First-principles data

Calculations on Hf2S2SeTe (P3m1) with rev-vdW-DF2 yield a density of states within about 0.2 eV of the Fermi level of 0.341 states/eV per atom. With PBE, we obtain for L12 Ni3Ge (Pm-3m) (at 8 GPa) (remark: doubtful) a density of states within about 0.2 eV of the Fermi level of 0.463 states/eV per atom. In the lab, In1 Mn1 O3 (hexagonal manganite, P63cm) shows an ordered moment of 3.25 μB (for Mn, 1.5 K, neutron powder diffraction). Calculations on In1 Mn1 O3 (P63/mmc, hexagonal) with PW91 yield a density of states within about 0.2 eV of the Fermi level of 0.134 states/eV per atom, a spin polarisation near the Fermi level of 84.87 % and a largest spin moment on one atom of 3.688 μB. Calculations on Cu1 O2 Sn1 (P4mm, tetragonal) (uniaxially strained by +3% along [100], zero transverse strain) with LDA yield a density of states within about 0.2 eV of the Fermi level of 0.431 states/eV per atom, a mean Fermi velocity of 3.349 10⁵ m/s and a uniaxial stress, positive in tension of 5.166 GPa. With PBEsol, we obtain for CoPd (P3m1) (no spin) a density of states within about 0.2 eV of the Fermi level of 2.667 states/eV per atom and an energy relative to the ferromagnetic start of 324.7 meV per Co atom. With r2SCAN, we obtain for ordered Sr0.5Ba0.5RuO3 (Fm-3m, cubic) (at 8 GPa) (remark: doubtful) a density of states within about 0.2 eV of the Fermi level of 0.267 states/eV per atom. With PBEsol, we obtain for manganese monotelluride (P63/mmc, hexagonal) (shear strain of +2.25% between the [0001] and [11-20] directions) (remark: doubtful) a density of states within about 0.2 eV of the Fermi level of 0.342 states/eV per atom. Calculations on As1 Br6 Cs2 Li1 (P4/mmm, tetragonal) with PBEsol+SOC (remark: doubtful) yield a density of states within about 0.2 eV of the Fermi level of 0.166 states/eV per atom. Calculations on As1 Ga2 N1 (P3m1, trigonal) (-0.5% (10-10) biaxial strain) with PBE yield a density of states within about 0.2 eV of the Fermi level of 0.142 states/eV per atom, an energy relative to the unstrained cell of 0.465 meV/atom and a mean in-plane stress, positive in tension of -0.826 GPa. With LDA, we obtain for Co1 Mn1 S1 (F-43m, cubic) a density of states within about 0.2 eV of the Fermi level of 0.617 states/eV per atom, a mean Fermi velocity of 2.481 10⁵ m/s, a spin polarisation near the Fermi level of 97.94 % and a largest spin moment on one atom of 3.058 μB. With PBE, we obtain for Rh1 Ru1 (C2, monoclinic) (at 12 GPa) a density of states within about 0.2 eV of the Fermi level of 0.910 states/eV per atom. With PBEsol, we obtain for W3Zr2N5 (R-3m) a density of states within about 0.2 eV of the Fermi level of 0.463 states/eV per atom.